Q: What does HSE12 give for AlGaV2O8 [C2/m] (remark: doubtful: it includes the strain energy of another functional's geometry)?
A: The energy of mixing from GaVO4 and AlVO4 in the Cmcm structure is -0.505 meV/atom.

Task: estimate the PBEsol result for Ba2AuO2Br [R-3m].
Answer: bulk modulus 46 GPa

Task: estimate the rev-vdW-DF2+SOC result for K2TaRuO6 [Fm-3m].
Answer: density of states within about 0.2 eV of the Fermi level 0.444 states/eV per atom, largest spin moment on one atom 0.840 μB and largest orbital moment on one atom, in size 0.023 μB

Task: estimate the LDA result for PbHg4S5 [Imm2].
Answer: theoretical band gap 0.69 eV

Q: What does LDA give for PbTiS2Se2 [P3m1] (on the lattice of SnTiS2Se2)?
A: The density of states within about 0.4 eV of the Fermi level is 0.489 states/eV per atom.

Q: What does optB88-vdW give for ordered Zr1.5Ti1.5Te2 [Amm2] (remark: doubtful: it includes the strain energy of another functional's geometry)?
A: The energy of mixing from Zr3Te2 and Ti3Te2 in the I4/mmm structure is 31.84 meV/atom.

Task: estimate the revTPSS result for Ti2MoC [C2/m] (keeping the Ti2NbC lattice).
Answer: density of states within about 0.2 eV of the Fermi level 1.002 states/eV per atom and mean Fermi velocity 2.754 10⁵ m/s

Task: estimate the LDA result for CaO [P63/mmc].
Answer: theoretical smallest direct gap 3.370 eV
Experimentally, CaO (phase not stated) has a smallest direct gap of 6.93 eV (85 K, from exciton states).

Q: What does r2SCAN+rVV10 give for TaNbRh2In [Cmcm] (remark: doubtful: it includes the strain energy of another functional's geometry)?
A: The energy of mixing from Ta2Rh2In and Nb2Rh2In in the I4/mmm structure is 3.527 meV/atom.

Q: What does r2SCAN+D3(BJ) give for ScHOSe [P21/m]?
A: The hole mass (harmonic mean over directions) is 0.665 m_e.

Q: What does PBEsol give for Li2YAlSe2S2 [C2]?
A: The shear modulus (Hill average) is 10.54 GPa, the Young's modulus (Hill average) is 28.85 GPa, the Poisson's ratio (Hill average) is 0.368, the longitudinal speed of sound in a polycrystal is 4.015 km/s and the transverse speed of sound in a polycrystal is 1.834 km/s.

Q: What does MACE-MPA-0 (machine-learned potential) give for KTlS [P3m1]?
A: The elastic constant C44 is 6.72 GPa, the Poisson's ratio (Hill average) is 0.311, the longitudinal speed of sound in a polycrystal is 2.378 km/s, the transverse speed of sound in a polycrystal is 1.245 km/s and the elastic Debye temperature is 129.0 K.

Q: What does HISS give for Al2STe2 [Imm2]?
A: The theoretical smallest direct gap is 3.761 eV, the shear modulus (Hill average) is 17.86 GPa, the Young's modulus (Hill average) is 43.22 GPa, the Poisson's ratio (Hill average) is 0.210, the longitudinal speed of sound in a polycrystal is 3.546 km/s and the transverse speed of sound in a polycrystal is 2.149 km/s.

Q: What does MACE-MPA-0 (machine-learned potential) give for Nb4WMo [P-3m1]?
A: The shear modulus (Hill average) is 46.94 GPa, the Young's modulus (Hill average) is 131.6 GPa, the elastic constant C11 is 287.7 GPa, the elastic constant C12 is 178.1 GPa, the elastic constant C13 is 207.8 GPa and the elastic constant C33 is 245.1 GPa.

Task: estimate the rSCAN result for ZrAuZn2 [F-43m].
Answer: density of states within about 0.2 eV of the Fermi level 0.344 states/eV per atom and mean Fermi velocity 6.626 10⁵ m/s

Q: What does PBEsol give for Mg2SiO4 [Cmc21] (at 5 GPa)?
A: The volume is 8.5 Å³ per atom.
Measurements on Mg2SiO4 (Pnma) at ambient pressure find a volume of 10.37 Å³/atom (diffraction).